First-principles data

Formula; Space group; System; expt.; Method; Volume [Å³ per atom]
hcp Pd; P63/mmc; -; Pd (Fm-3m): volume = 14.75 Å³/atom (diffraction); LAK; 16.4
orthorhombic V2Cu; Fmmm, orthorhombic; +2.4% biaxial strain in the (001) plane; -; WC; 12.8